Q: What does MS2 give for 2H-SSeW [P6_3mc]?
A: The calculated electronic band gap is 0.90 eV.
Experiment gives SSeW (P3m1) an optical gap of 1.9 eV (film, 1 layer, 0 K, photoluminescence).

Q: What does PBE+D3(BJ) give for WMoS4 [P-6m2] (-1% biaxial strain in the (0001) plane)?
A: The calculated electronic band gap is 0.84 eV.
Experiment gives unstrained WMoS4 (alloy, P63/mmc) a band gap of 1.4 eV (photoluminescence at ambient conditions).